Computed values

Calculations on GeO$_8$Sn$_3$ (space group Immm) with vdW-DF-cx (remark: doubtful: it includes the strain energy of another functional's geometry) yield an E$_{form}$ of -1.83 eV per atom.

Calculations on S$_4$SnTa (space group P2/m) with PBE+D3(BJ) yield an E$_{form}$ of -0.81 eV per atom.

Calculations on Al$_3$As$_5$Ga$_2$ (space group Cm) with PBEsol (remark: doubtful: it relaxed to a cell whose proportions differ from the given one's by over 8%) yield an E$_{form}$ of -0.38 eV per atom.

Calculations on Pt$_3$SSe$_5$ (space group P31m) with PBE+D3(BJ) yield an E$_{form}$ of -0.39 eV per atom.

Calculations on Li8SbAsV2O12 (space group C2) with PBE (remark: not the ground state) yield an E$_{form}$ of -1.94 eV per atom.

Calculations on AlAs$_3$In$_3$Sb (space group R3m) with MACE-MPA-0 (machine-learned potential) yield an E$_{form}$ of -0.24 eV per atom.

Calculations on rock-salt tin selenide (space group Fm$\bar{3}$m) with r²SCAN yield an E$_{form}$ of -0.41 eV per atom. In experiments on SnSe (Pnma), the formation enthalpy is -86.4 kJ/mol.

Calculations on O$_4$SiSn (space group I4$_1$md) with r²SCAN yield an E$_{form}$ of -2.27 eV per atom.

Calculations on MoNbSe$_4$ (space group Pmmn) with vdW-DF2 (remark: doubtful: it includes the strain energy of another functional's geometry) yield an E$_{form}$ of -0.49 eV per atom.

With PBE, we obtain for Al$_2$PSb (space group R3m) an E$_{form}$ of -0.31 eV per atom.

Calculations on cubic cesium lead bromide (space group Pm$\bar{3}$m) with LDA yield an E$_{form}$ of -1.50 eV per atom.

With PBEsol, we obtain for lithium tantalate (LiTaO$_3$) (space group C2/m) (remark: doubtful: it includes the strain energy of another functional's geometry) an E$_{form}$ of -2.68 eV per atom. As measured, LiTaO3 (rhombohedral, R3c) has a formation enthalpy of -1416 kJ/mol (powder, 298 K, oxide melt solution calorimetry with thermochemical cycle).

With PET-OMAD-S+D3(BJ) (machine-learned potential), we obtain for AlInN$_2$ (space group Pna2$_1$) an E$_{form}$ of -0.81 eV per atom.

Calculations on scandium aluminate (ScAlO$_3$) (space group C2/m) with RPBE (remark: doubtful: it includes the strain energy of another functional's geometry) yield an E$_{form}$ of -3.05 eV per atom.

With PBEsol, we obtain for Hf$_4$N$_4$TiZr (space group Pm) an E$_{form}$ of -1.57 eV per atom.

Calculations on MoPb$_2$ (space group P6$_2$22) with PBEsol yield an E$_{form}$ of 0.67 eV per atom.

Calculations on Co$_3$Mn$_2$Ni$_3$ (space group P$\bar{4}$m2) with PW91 (remark: doubtful: it includes the strain energy of another functional's geometry) yield an E$_{form}$ of -0.01 eV per atom.

Calculations on MnReS$_4$ (space group P$\bar{1}$) with vdW-DF-C09 (remark: doubtful: it includes the strain energy of another functional's geometry) yield an E$_{form}$ of -0.77 eV per atom.

With PET-OMat-S (machine-learned potential), we obtain for CoNi$_2$S$_2$Sn$_2$ (space group C2/m) an E$_{form}$ of -0.37 eV per atom.

With SevenNet-0 (machine-learned potential), we obtain for Li$_3$SnZn (space group R3m) an E$_{form}$ of -0.33 eV per atom.

Calculations on As4P3I3 (space group Cm) with PBE+D3(BJ) yield an E$_{form}$ of -0.08 eV per atom.

Calculations on Ag$_3$AuMg$_4$ (space group Im$\bar{3}$m) with PBEsol yield an E$_{form}$ of -0.34 eV per atom.

With MACE-MPA-0 (machine-learned potential), we obtain for Ta4Nb2CN2 (space group P1) an E$_{form}$ of -0.77 eV per atom.

With LDA, we obtain for B$_2$Co$_2$FeNi (space group Cm) (remark: doubtful: it includes the strain energy of another functional's geometry) an E$_{form}$ of -0.28 eV per atom.